Calculated properties

Within PBE0@PBE, the (010) surface of Ta2O5 (Pmmn) (13.0 Å film) is found to have a valence band maximum below the vacuum level of 7.20 eV.
Experiment gives SiO2 (amorphous) an ionisation energy of 9.4 eV. The (001) surface of alpha-cristobalite SiO2 (P41212) (10.6 Å film) was studied in HSE06@PBE, where its valence band maximum below the vacuum level equals 9.46 eV.
Within DFT-LDA, the (001) surface of diamond-cubic Ge (Fd-3m) (13.0 Å film, hydrogen-capped) is found to have a valence band maximum below the vacuum level of 4.79 eV.
Within PBE+D4, a sheet of BiTeI (P3m1) (2 layers) (remark: doubtful) is found to have a valence band maximum below the vacuum level of 5.08 eV.
the GaBP2(11-20) surface (P3m1, trigonal) (slab thickness = 5.2 Å) was studied in HSE, where its valence band maximum below the vacuum level equals 5.71 eV.
A two-dimensional crystal of SnBiSbTe4 was studied in HSE03 (remark: doubtful), where its valence band maximum below the vacuum level equals 5.09 eV.
Within r²SCAN+D3(BJ), a two-dimensional crystal of alpha-titanous chloride (number of layers: 2) is found to have a valence band maximum below the vacuum level of 5.62 eV.
Within HSE06@PBE, a two-dimensional crystal of Sn3ZnO4 (Pmm2, orthorhombic) (number of layers: 2) (remark: doubtful) is found to have a valence band maximum below the vacuum level of 4.42 eV.
Within r²SCAN, a neutral selenium vacancy in a sheet of gallium monoselenide (simulation box of 36 atoms) is found to have a valence band maximum below the vacuum level of 5.65 eV.
Experiment gives the (110) surface of AlSb (F-43m) an ionisation energy of 5.22 eV ((110) face). Within vdW-DF-C09, the B3 aluminium antimonide(110) surface (slab thickness = 8.7 Å) is found to have a valence band maximum below the vacuum level of 4.81 eV.
Within HSE03, the GaInAsBi(11-20) surface (P3m1, trigonal) (slab thickness = 8.7 Å) is found to have a valence band maximum below the vacuum level of 4.75 eV.
the ScInAl2N4(110) surface (Imma, orthorhombic) (slab thickness = 10.8 Å) was studied in GGA-PBE, where its valence band maximum below the vacuum level equals 4.21 eV.
Within r²SCAN, the (100) surface of In2AlP2As (Imm2) (6.2 Å film) is found to have a valence band maximum below the vacuum level of 5.57 eV.
A two-dimensional crystal of W2MoS5Se was studied in revPBE (remark: doubtful), where its valence band maximum below the vacuum level equals 5.66 eV.
the Al2GeSiO7(010) surface (Cm, monoclinic) (slab thickness = 3.9 Å) was studied in WC, where its valence band maximum below the vacuum level equals 5.69 eV.
A two-dimensional crystal of 6H-plumbous iodide (1 layer thick) was studied in PBE+D3(BJ), where its valence band maximum below the vacuum level equals 6.33 eV.
the aluminum orthotantalate(100) surface (C2/m, monoclinic) (slab thickness = 17.4 Å) was studied in DFT-LDA, where its valence band maximum below the vacuum level equals 7.80 eV.
As measured, the (110) surface of GaP (F-43m) has an ionisation energy of 6.01 eV ((110) face). the zinc-blende gallium monophosphide(110) surface (slab thickness = 11.5 Å) was studied in HSE06@PBE, where its valence band maximum below the vacuum level equals 5.75 eV.
the gadolinium oxyselenide(10-11) surface (P-3m1, trigonal) (slab thickness = 12.0 Å) was studied in GGA-PBEsol, where its valence band maximum below the vacuum level equals 1.95 eV.
Within RPBE, the MgZn3S4(11-20) surface (P3m1, trigonal) (slab thickness = 9.6 Å) is found to have a valence band maximum below the vacuum level of 6.12 eV.
A two-dimensional crystal of GeSb2SeTe3 was studied in GGA-PBEsol (remark: doubtful), where its valence band maximum below the vacuum level equals 5.70 eV.
The (001) surface of Mg5Zn2O7 (C2/m) (13.2 Å film) was studied in r²SCAN, where its valence band maximum below the vacuum level equals 4.65 eV.
Within RPBE+D3, the Rb3BrI2(110) surface (P4/mmm, tetragonal) (slab thickness = 9.1 Å) is found to have a valence band maximum below the vacuum level of 4.93 eV.
the zinc silicon nitride(11-20) surface (P3m1, trigonal) (slab thickness = 4.6 Å) was studied in RPBE, where its valence band maximum below the vacuum level equals 5.34 eV.